Computed values

compound  symmetry  case  functional  remark  result  measured
D03 Fe3Ge  -  -  RPBE  -  density of states within about 0.2 eV of the Fermi level 0.848 states/eV per atom; mean Fermi velocity 3.369 10⁵ m/s; spin polarisation near the Fermi level -28.94 %; largest spin moment on one atom 2.550 μB  Fe3Ge (Pm-3m): ordered moment = 2.2 μB (for Fe, magnetization and Mossbauer spectroscopy)
scandium monochloride  R-3m  -  r²SCAN  -  density of states within about 0.2 eV of the Fermi level 1.623 states/eV per atom; mean Fermi velocity 1.114 10⁵ m/s  -
CuPbOS  Pmmm  -  GGA-PBE  doubtful  density of states within about 0.2 eV of the Fermi level 0.395 states/eV per atom  -
CoFeLa2Si2  P-4m2  -  r²SCAN  -  density of states within about 0.2 eV of the Fermi level 0.498 states/eV per atom  -
magnesium germanium arsenide  P3m1  -  SCAN  -  density of states within about 0.2 eV of the Fermi level 0.194 states/eV per atom; mean Fermi velocity 2.684 10⁵ m/s  -
CuCdCeO4  I4mm  +0.5% uniaxial strain parallel to [110]  r²SCAN  -  density of states within about 0.2 eV of the Fermi level 0.121 states/eV per atom; energy relative to the unstrained cell 0.222 meV/atom; uniaxial stress, positive in tension 1.402 GPa  -
ZrTe  F-43m  -  GGA-PBEsol  -  density of states within about 0.2 eV of the Fermi level 1.586 states/eV per atom; mean Fermi velocity 2.448 10⁵ m/s; energy relative to the Pnma structure 921.6 meV/atom  -
CSi7  Pm  -  r²SCAN  -  density of states within about 0.2 eV of the Fermi level 0.052 states/eV per atom; shear modulus (Hill average) 76.71 GPa; Young's modulus (Hill average) 186.2 GPa; Poisson's ratio (Hill average) 0.214; Vickers hardness (empirical estimate) 11.58 GPa; longitudinal speed of sound in a polycrystal 9.183 km/s  -
lanthanum monosilicide  Cmcm  same cell size and shape as YbSi  GGA-PBEsol  -  density of states within about 0.2 eV of the Fermi level 0.734 states/eV per atom; mean Fermi velocity 3.707 10⁵ m/s  -
SnTaSSe3  -  2D sheet  revPBE  -  density of states within about 0.2 eV of the Fermi level 0.397 states/eV per atom  -
PtNi3GeSi3  Pm  -  GGA-PBE  -  density of states within about 0.2 eV of the Fermi level 0.332 states/eV per atom; shear modulus (Hill average) 71.14 GPa; Young's modulus (Hill average) 185.6 GPa  -
MoVS4  P-6m2  -  GGA-PBE  -  density of states within about 0.2 eV of the Fermi level 0.291 states/eV per atom; spin polarisation near the Fermi level -38.21 %; largest spin moment on one atom 0.869 μB  -
alpha-iron  -  (001) in-plane biaxial strain of +3%  GGA-PBEsol  -  density of states within about 0.2 eV of the Fermi level 0.964 states/eV per atom; mean Fermi velocity 3.824 10⁵ m/s; spin polarisation near the Fermi level 42.00 %; largest spin moment on one atom 2.229 μB  unstrained Fe (Im-3m): ordered moment = 2.2 μB (for Fe, polarized neutron diffraction)
LiBe2Ge2  P4/nmm  -  GGA-PBE  doubtful  density of states within about 0.2 eV of the Fermi level 0.228 states/eV per atom  -
Al4Ni3Pt  P4/mmm  -  r²SCAN  -  density of states within about 0.2 eV of the Fermi level 0.396 states/eV per atom  -
SnPt2Li  P6_3/mmc  (0001) in-plane biaxial strain of -0.75%  SCAN  doubtful  density of states within about 0.2 eV of the Fermi level 0.366 states/eV per atom  -
Cd3PSb  Pmm2  -  GGA-PBE  -  density of states within about 0.2 eV of the Fermi level 0.196 states/eV per atom  -
Sn2Pd2CuAg3  Amm2  same cell size and shape as Ag3CuNi2Sn2  GGA-PBEsol  doubtful  density of states within about 0.2 eV of the Fermi level 0.324 states/eV per atom  -
Sn2Fe3Mo3  Amm2  uniaxially strained by +2.4% along [001], zero transverse strain  GGA-PBE  -  density of states within about 0.2 eV of the Fermi level 0.605 states/eV per atom; spin polarisation near the Fermi level 7.64 %; largest spin moment on one atom 2.513 μB  -
MoHfS4  -  sheet, on the lattice of MoReS4  GGA-PBE  -  density of states within about 0.2 eV of the Fermi level 0.465 states/eV per atom  -
NbY  Cm  -  LDA  -  density of states within about 0.2 eV of the Fermi level 1.356 states/eV per atom  -
NiFe  Pm-3m  same cell size and shape as FePd  GGA-PBEsol  -  density of states within about 0.2 eV of the Fermi level 1.829 states/eV per atom; spin polarisation near the Fermi level -81.55 %; largest spin moment on one atom 3.000 μB  unstrained NiFe (alloy, Fm-3m): ordered moment = 2.6 μB (for Fe, neutron diffuse scattering)
In2PBi  R3m  uniaxially strained by -2.4% along [11-20], zero transverse strain  GGA-PBEsol  -  density of states within about 0.2 eV of the Fermi level 0.167 states/eV per atom; mean Fermi velocity 4.125 10⁵ m/s; energy relative to the unstrained cell 3.895 meV/atom; uniaxial stress, positive in tension -1.685 GPa  -
Au2Sb  P4/nmm  -  MS2  -  density of states within about 0.2 eV of the Fermi level 0.440 states/eV per atom  -
Sn2SrSi2  P-3m1  +1.5% uniaxial strain parallel to [0001]  LDA  doubtful  density of states within about 0.2 eV of the Fermi level 0.265 states/eV per atom  -
Cu4CsS3  P4/mmm  same cell size and shape as RbCu4S3  r²SCAN  -  density of states within about 0.2 eV of the Fermi level 0.475 states/eV per atom  -
MoSi  P213  +2.4% biaxial strain in the (110) plane  GGA-PBE  -  density of states within about 0.2 eV of the Fermi level 0.723 states/eV per atom; energy relative to the unstrained cell 20.50 meV/atom; mean in-plane stress, positive in tension 9.079 GPa  -
Au3Cd2  C2/m  -1% uniaxial strain along [010]  GGA-PBEsol  -  density of states within about 0.2 eV of the Fermi level 0.270 states/eV per atom; energy relative to the unstrained cell 0.023 meV/atom; uniaxial stress, positive in tension 0.038 GPa  -
GaC  P6_3/mmc  same cell size and shape as NbC  BLYP  -  density of states within about 0.2 eV of the Fermi level 0.486 states/eV per atom; mean Fermi velocity 5.911 10⁵ m/s  -
Co6NbW  P4/mmm  -  revTPSS  -  density of states within about 0.2 eV of the Fermi level 0.903 states/eV per atom  -
LaGe2  P6/mmm  -  r²SCAN  -  density of states within about 0.2 eV of the Fermi level 0.655 states/eV per atom; mean Fermi velocity 5.885 10⁵ m/s  -
PbSiCSn  P3m1  -  RPBE  -  density of states within about 0.2 eV of the Fermi level 0.333 states/eV per atom  -